Simulation summary

We ran SevenNet-l3i5 (machine-learned potential) on Mo2 Si3 Ti1 in Amm2, #38 (remark: without LO-TO splitting) and found that its top optical phonon is 384 cm⁻¹.
When Pb5 S1 Se3 Te1 in I4mm, #107 (-2.25% [001] uniaxial strain, lateral dimensions fixed) is calculated with GFN1-xTB (tight binding) (remark: without LO-TO splitting), the top optical phonon is 273 cm⁻¹.
When Au1 Br1 O2 Sr2 in R$\bar{3}$m, #166 is calculated with PET-OMAD-S (machine-learned potential) (remark: without LO-TO splitting), the top optical phonon is 581 cm⁻¹.
We ran DFT-PBEsol on AlBAsSb in R3m (remark: without LO-TO splitting) and found that its top optical phonon is 538 cm⁻¹.
When Ge2 Mn6 Si1 in P$\bar{6}$2m, #189 is calculated with DFT-HSE06 (remark: doubtful; without LO-TO splitting), the top optical phonon is 388 cm⁻¹.
When Ag1 In2 P1 Se2 in I$\bar{4}$m2, #119 (under biaxial strain of +1% in the (001) plane, other dimensions fixed) is calculated with optPBE-vdW (remark: without LO-TO splitting), the top optical phonon is 284 cm⁻¹.
We ran DFT-HSE06 on Br6 Cs1 Mg1 Sb1 in P312, #149 (at 3 GPa) (remark: without LO-TO splitting) and found that its top optical phonon is 269 cm⁻¹.
When Ge3 S2 Se4 in P$\bar{3}$m1, #164 is calculated with rVV10 (remark: without LO-TO splitting), the top optical phonon is 340 cm⁻¹.
When Sn2TaNbO7 in Cm (+2% uniaxial strain along [001]) is calculated with DFT-r2SCAN (remark: without LO-TO splitting), the top optical phonon is 838 cm⁻¹.
When B2 MnPd (under biaxial strain of +2.4% in the (001) plane, other dimensions fixed) is calculated with DFT-HSE06 (remark: not the ground state; without LO-TO splitting), the top optical phonon is 177 cm⁻¹.
When Al2 Ru3 Ta1 in P4/mmm, #123 is calculated with DFT-HSE06 (remark: without LO-TO splitting), the top optical phonon is 386 cm⁻¹.
We ran DFT-r2SCAN on ordered Cd$_{0.6}$Zn$_{0.4}$Te in R3m, #160 (+3% [11$\bar{2}$0] uniaxial strain, lateral dimensions fixed) (remark: without LO-TO splitting) and found that its top optical phonon is 180 cm⁻¹.
When As2 Ca1 Sb2 Sr1 in Pm, #6 is calculated with MACE-MPA-0 (machine-learned potential) (remark: without LO-TO splitting), the top optical phonon is 163 cm⁻¹.
We ran DFT-r2SCAN on ZnZrF$_6$ (zinc hexafluorozirconate) in R$\bar{3}$, #148 (remark: without LO-TO splitting) and found that its top optical phonon is 642 cm⁻¹.
When CaMo2O5 in P21/m (+1.5% biaxial strain in the (100) plane) is calculated with PET-MAD-S 1.6 (machine-learned potential) (remark: without LO-TO splitting), the top optical phonon is 806 cm⁻¹.
When ScVO$_4$ (scandium vanadate) in P2/c, #13 is calculated with DFT-PBEsol (remark: without LO-TO splitting), the top optical phonon is 847 cm⁻¹. In the lab, ScVO4 (I41/a) shows a highest zone-centre phonon of 826.1 cm⁻¹ (powder, Raman).
When WC-type ZrSe in P-6m2 is calculated with AM05 (remark: without LO-TO splitting), the top optical phonon is 241 cm⁻¹.
When Ge1 Pt3 Y1 in P4mm, #99 is calculated with DFT-PBEsol (remark: without LO-TO splitting), the top optical phonon is 302 cm⁻¹.
When Cs$_3$Bi$_2$Br$_9$ (cesium bismuth bromide) in P$\bar{3}$m1, #164 ((0001) in-plane biaxial strain of -1.5%) is calculated with DFT-PBEsol (remark: without LO-TO splitting), the top optical phonon is 190 cm⁻¹. When unstrained Cs3Bi2Br9 (trigonal (I), P-3m1) is measured, the highest zone-centre phonon is 192 cm⁻¹ (powder, 300 K, Raman).
When Pt$_2$Si (diplatinum silicide) in I4/mmm, #139 is calculated with BLYP (remark: without LO-TO splitting), the top optical phonon is 273 cm⁻¹.
When Al2 As2 In1 P1 in I$\bar{4}$m2, #119 is calculated with DFT-r2SCAN (remark: without LO-TO splitting), the top optical phonon is 406 cm⁻¹.
When Pb1 Ti2 in Cmcm, #63 is calculated with MACE-MPA-0 (machine-learned potential) (remark: without LO-TO splitting), the top optical phonon is 197 cm⁻¹.
We ran PET-OMAD-S (machine-learned potential) on Cu1 Hg2 S4 Sb1 in I$\bar{4}$2m, #121 (remark: without LO-TO splitting) and found that its top optical phonon is 284 cm⁻¹.
When rhombohedral perovskite potassium niobate is calculated with DFT-HSE06 (remark: without LO-TO splitting), the top optical phonon is 617 cm⁻¹. Experiment gives KNbO3 (R3m) a highest zone-centre phonon of 600 cm⁻¹ (A1(TO) frequency).
When Cu1 Hf1 Ni1 Rh1 in Pmmm, #47 is calculated with MACE-MPA-0 (machine-learned potential) (remark: without LO-TO splitting), the top optical phonon is 228 cm⁻¹.
We ran DFT-PBEsol on wurtzite gallium arsenide in P6$_3$mc, #186 ((11$\bar{2}$0) in-plane biaxial strain of +1.5%) (remark: without LO-TO splitting) and found that its top optical phonon is 263 cm⁻¹. Experimentally, GaAs (P63mc) has a highest zone-centre phonon of 267 cm⁻¹ (nanostructure, Raman scattering at room temperature).
When Ag3 Ga1 in P$\bar{6}$m2, #187 is calculated with DFT-r2SCAN (remark: without LO-TO splitting), the top optical phonon is 182 cm⁻¹.
When Fe1 Na1 O3 in R$\bar{3}$, #148 is calculated with MACE-MPA-0+D3(BJ) (machine-learned potential) (remark: without LO-TO splitting), the top optical phonon is 484 cm⁻¹.
When Al2SSeTe in Cm is calculated with DFT-r2SCAN (remark: without LO-TO splitting), the top optical phonon is 418 cm⁻¹.
We ran DFT-PBEsol on Ag2 Pb1 Te4 Zn1 in I$\bar{4}$2m, #121 (at 4 GPa) (remark: without LO-TO splitting) and found that its top optical phonon is 212 cm⁻¹.
We ran DFT-PBEsol on Sn2 V2 Y1 in I4/mmm, #139 (remark: without LO-TO splitting) and found that its top optical phonon is 271 cm⁻¹.
When Ca1 Mg1 Sn1 in Pnma, #62 is calculated with PET-OMAD-S (machine-learned potential) (remark: without LO-TO splitting), the top optical phonon is 241 cm⁻¹.